First-principles data

Within rVV10, the hafnium platinum telluride HfPt2Te6 (space group R-3, rhombohedral) is found to have a density of states N(E) averaged over approximately EF ± 0.2 eV of 0.383 states/eV per atom, an isotropic shear modulus μ (Hill approximation) of 14.10 GPa, an E_VRH of 37.17 GPa, an elastic tensor component C11 of 81.00 GPa, an elastic tensor component C12 of 32.37 GPa and an elastic tensor component C13 of 25.61 GPa. the magnesium beryllium fluoride MgBe2F6 (space group P-31m, trigonal) was studied in r²SCAN, where its D_calc equals 3.409 g/cm3, its average nearest-neighbour interatomic distance equals 1.769 Å, its unit-cell edge length a equals 4.499 Å, its c equals 4.343 Å and its mean bond length between the Be site and its 6 nearest neighbours equals 1.739 Å. When SiC (phase not stated) is measured, the formation enthalpy is -15 kcal/mol (298 K). silicon carbide (space group P-6m2, hexagonal) was studied in RPA@r²SCAN, where its E_f equals 1.13 eV per atom. Ga4PAs2Sb (space group I-4) was studied in r²SCAN+rVV10, where its average volume per atom equals 23.2 Å3/atom. ScInAlN3 (space group P3m1) (-1% biaxial strain in the (0001) plane) was studied in RS-DDH, where its calculated band-gap energy equals 2.65 eV. Measurements on unstrained KNbO3 (R3m) find a highest zone-centre phonon of 600 cm⁻¹ (A1(TO) frequency). rhombohedral perovskite potassium niobium oxide (-2% (11-20) biaxial strain) was studied in GGA-PBEsol (remark: without LO-TO splitting), where its highest phonon wavenumber at q = 0 (without LO–TO splitting) equals 562 cm⁻¹. CsHSe (space group P21/m, monoclinic) was studied in DFT-LDA (remark: without LO-TO splitting), where its highest phonon wavenumber at q = 0 (without LO–TO splitting) equals 2244 cm⁻¹. Within PET-MAD-S 1.6 (machine-learned potential), ordered CdS0.25Se0.25Te0.5 (space group R3m, rhombohedral) (+1% biaxial strain in (0001), no Poisson relaxation) (remark: without LO-TO splitting) is found to have a highest phonon wavenumber at q = 0 (without LO–TO splitting) of 260 cm⁻¹. ordered KBa0.5Sr0.5I3 (space group R3, rhombohedral) was studied in MACE-MPA-0 (machine-learned potential), where its average volume per atom equals 52.0 Å3/atom. Sr4NiAu intermetallic (space group P4/mmm, tetragonal) was studied in r²SCAN, where its density of states N(E) averaged over approximately EF ± 0.2 eV equals 0.644 states/eV per atom. When TiO2 (anatase, I41/amd) at ambient pressure is measured, the smallest direct gap is 3.5 eV. ramsdellite titania (space group Pnma, orthorhombic) (external pressure of 10 GPa) was studied in r²SCAN+rVV10, where its calculated Eg (direct) equals 3.096 eV. Hg3SSeTe (space group Imm2, orthorhombic) was studied in PET-OMat-S (machine-learned potential), where its E_f equals -0.14 eV per atom.